DFT results

Task: estimate the AMSET without the carriers' screening of phonons (r²SCAN's bands fitted to HSE06's, with spin-orbit coupling) result for triclinic ordered GeSe0.25S0.75 in No. 2.
Answer: Seebeck coefficient with 10¹⁹ holes per cm³ at 600 K by AMSET 435 μV/K, rate at which polar phonons scatter holes in the pure crystal at 600 K 127.2 per ps, share of polar phonons in the pure crystal's scattering of holes at 600 K 89 % and conductivity with 10¹⁹ holes per cm³ at 600 K by AMSET 18 S/cm

Q: What does r2SCAN give for the (001) face of orthorhombic LiMgIn in No. 63?
A: The work function is 3.93 eV.

Task: estimate the r²SCAN+U result for monoclinic MnBO3 in No. 15.
Answer: largest atomic moment 3.41 μB, magnetisation 1.02 T and lead of parallel spins over the best other order 8 meV per magnetic atom

Task: estimate the HSE06 result for AgBi3S5 in C2/m.
Answer: calculated band gap 1.07 eV
Experimentally, it has a band gap of 0.6 eV (polycrystal, 295 K, diffuse reflectance absorption edge).

Q: What does r²SCAN+D4 give for tetragonal HfAg3 in No. 129?
A: The magnetic moment is 0.00 μB per atom.

Q: What does HSE06 give for cubic Ni2GeO4 in No. 227?
A: The strongest infrared line in HSE06 is 663 cm⁻¹, the strength of the strongest infrared line in HSE06 is 1918 km/mol per formula unit, the strength per volume of all the infrared lines in HSE06 is 56.20 km/mol per Å³, the share of the strongest infrared line in the strength of all, in HSE06 is 49 % and the highest vibration at Γ, without the longitudinal shift, in HSE06 is 770 cm⁻¹.

Task: estimate the HSE06 result for Ba2NiWO6 in Fm-3m (remark: without scattering by spins).
Answer: lattice thermal conductivity along a at 300 K by the Boltzmann equation in HSE06 5.59 W/(m K), lattice thermal conductivity along b at 300 K by the Boltzmann equation in HSE06 5.59 W/(m K), lattice thermal conductivity along c at 300 K by the Boltzmann equation in HSE06 5.59 W/(m K), mean lattice thermal conductivity with one isotope of each element at 300 K by the Boltzmann equation in HSE06 5.64 W/(m K) and lattice thermal conductivity in its best direction at 300 K by the Boltzmann equation in HSE06 5.59 W/(m K)

Q: What does r²SCAN with the coupling to phonons give for monoclinic Al8BC5 in No. 8?
A: The Sommerfeld coefficient γ in r2SCAN is 3.96 mJ/(mol K²).

Task: estimate the strained cells' levels (r²SCAN, without spin-orbit coupling) result for MgZn2Se3 in Cc.
Answer: electrons' deformation potential 5.1 eV

Q: What does r²SCAN+rVV10 give for orthorhombic K2Zn5As4 in No. 63?
A: The lattice thermal conductivity in its best direction at 300 K by the Boltzmann equation in r2SCAN is 1.69 W/(m K).

Task: estimate the r2SCAN result for the (011) face of orthorhombic Y3RuO7 in No. 20.
Answer: ionization energy 5.53 eV

Task: estimate the r²SCAN+rVV10 result for the (010) face of orthorhombic Tm2Hg in No. 62.
Answer: surface energy 1.49 J/m²

Q: What does r²SCANh give for monoclinic ZrSnO4 in No. 13?
A: The electronic permittivity is 4.17, the lowest optical vibration at Γ is 138 cm⁻¹ and the highest vibration at Γ, with the longitudinal shift is 768 cm⁻¹.

Q: What does HSE06 give for BaMg2Si2O7 in C2/c?
A: The free path beyond which half of the heat is carried at 300 K by the Boltzmann equation in HSE06 is 6.3 nm and the share of the heat-carrying phonons' scattering that is by four-phonon collisions at 300 K by the Boltzmann equation in HSE06 is 20.2 %.

Task: estimate the r2SCAN result for the (001) surface of Lu4Al2O9 in P21/c.
Answer: surface energy 1.34 J/m²

Task: estimate the linear response in r²SCAN result for orthorhombic La6ZnSi2 in No. 71.
Answer: electron-phonon coupling λ 0.58